First-principles data

crystal	space group	case	functional	remark	result	lab value
SnSrK2S4	#121	-	HSEsol	-	computed smallest direct gap 3.427 eV	-
Ag3CrTe4	#215	-	HSE06	-	formation energy per atom -0.1 eV atom⁻¹	-
GaCuSeS	#9	-	r²SCAN	-	volume per atom 20 Å^3/atom	-
GaAl4P5	Imm2	on the lattice of GaAl4As5	r2SCAN+D4	-	computed energy gap 2.1 eV	-
In6Zn3HfLa2	#12	-	r²SCAN	-	computed energy gap 0.0 eV	-
HfMgSb	#129	-	rSCAN	-	density of electronic states g(E) within roughly 0.2 eV on either side of the Fermi level 0.295 states/eV per atom	-
Zn2N	Pnnm	-	PET-OMat-S (machine-learned potential)	-	shear modulus (VRH average) 31.91 GPa; Young's modulus (Voigt–Reuss–Hill average) 86.99 GPa; Hill-averaged Poisson ratio 0.363; longitudinal sound velocity v_l (polycrystalline) 4.843 km s⁻¹; v_t (polycrystal) 2.246 km s⁻¹; θ_D^el 323.1 K	-
AgPt3	#123	-	LDA	-	volume per atom 15 Å^3/atom	AgPt3 (Pm-3m): volume 14.83 Å³/atom (diffraction)
NbB3	#166	-	PBEsol	without LO-TO splitting	ω_max(Γ) 870 cm^-1	-
WZrS4	#8	-	r2SCAN+D3(BJ)-ATM	-	volume per atom 20 Å^3/atom	-
ordered Ge0.5SiSn0.5C	#156	-	PET-MAD-S 1.6 (machine-learned potential)	-	formation energy per atom 0.5 eV atom⁻¹	-
RhKF6	#148	-	PBEsol+SOC	-	density of electronic states g(E) within roughly 0.2 eV on either side of the Fermi level 0.761 states/eV per atom; largest local magnetic moment (spin contribution) 1.138 μ_B; maximum absolute site-resolved orbital moment m_orb 0.206 μ_B	-
Al4NP2As	#8	-	r²SCAN	-	volumetric mass density 2.988 g/cm³; mean nearest-neighbour (NN) spacing 2.152 Å; unit-cell parameter a 12.27 Å; b 3.711 Å; c 6.428 Å; cell angle beta (conventional cell) 100.8 °	-
SnInAg	#186	-	PBEsol	-	density of electronic states g(E) within roughly 0.2 eV on either side of the Fermi level 0.444 states/eV per atom; free-carrier plasma energy averaged over all directions 7.192 eV; Drude plasma frequency for light polarized in the basal plane 7.357 eV; Drude plasma energy ħω_p along the c axis 6.852 eV; orientation-averaged ρλ product 10.15 10⁻¹⁶ Ω m²; basal-plane ρλ 9.993 10⁻¹⁶ Ω m²	-
HfCo2Si2	#139	biaxially strained by +1% in the (110) plane	HSE06	-	minimum optical phonon frequency ω_min at the Γ point (imaginary modes negative) 132.4 cm^-1	-
ZrSi4C5	#82	using the TiSi4C5 cell parameters	GFN1-xTB (tight binding)	without LO-TO splitting	ω_max(Γ) 809 cm^-1	-
Ir2YCa	#123	-	PET-OMat-S (machine-learned potential)	-	volume per atom 20 Å^3/atom	-
Ge2Si3C3	#156	-	PBEsol	-	minimum optical phonon frequency ω_min at the Γ point (imaginary modes negative) 46.87 cm^-1	-
ZrFeRhGa	F-43m	+1.5% biaxial strain in the (001) plane	MS-PBEl	-	E_strained − E_unstrained 6.885 meV/atom; ⟨σ_∥⟩ (tension positive) 5.061 GPa	-
CuLuO2	#194	biaxially strained by -1.5% in the (10-10) plane	r²SCAN	-	E_strained − E_unstrained 6.111 meV/atom; ⟨σ_∥⟩ (tension positive) -4.584 GPa	-
PtReHfSe6	#156	using the HfZrPtSe6 cell parameters	HSEsol	doubtful: a missing or small moment may come from starting with too little spin, or none	computed energy gap 0.0 eV	-
TlLuK2I6	#146	-	PBEsol	-	static dielectric constant ε_0 9	-
rutile VO2	#136	-	PBEsol	-	volume per atom 10 Å^3/atom	volume 9.77 Å³/atom (diffraction)
MgLiP	#166	-	r²SCAN	-	hole conductivity effective mass (directional harmonic mean) 0.469 m_e	-
Ti2ZrNi4Sb4	I-42m	+3% shear strain between [100] and [001]	HSE06	without LO-TO splitting	ω_max(Γ) 277 cm^-1	-
W2NbHfC4	#25	-	r2SCAN+SOC	-	density of electronic states g(E) within roughly 0.2 eV on either side of the Fermi level 0.376 states/eV per atom	-
PbGe3Se2Te2	#8	-	TASK	-	computed energy gap 0.9 eV	-
In2Sc3Y2N7	#160	-4.5% biaxial (0001) strain at constant perpendicular cell length	DD-PBE0	-	computed smallest direct gap 1.659 eV	-
ordered LaAu2Zn0.5Cd1.5	#21	-	MACE-MPA-0 (machine-learned potential)	-	volume per atom 23 Å^3/atom	-
VBaN2	#129	-	r2SCAN+rVV10	-	density of electronic states g(E) within roughly 0.2 eV on either side of the Fermi level 0.685 states/eV per atom	-
Zn3Se2S	#36	-	PBEsol	-	volume per atom 21 Å^3/atom	-
Ca6AgAuGa4	I4/mmm	-	SOGGA	-	density of electronic states g(E) within roughly 0.4 eV on either side of the Fermi level 0.505 states/eV per atom	-